DFT results

QSGW run on rock-salt CaTe [Fm-3m], on the r2SCAN+rVV10 structure finished: theoretical minimum direct energy gap = 4.49 eV
revPBE+D3 run on C14 ScFe₂ [P6₃/mmc] finished: V/N = 13.4 Å³/atom; vs measured: ScFe2 (Fd-3m): volume 14.53 Å³/atom (diffraction)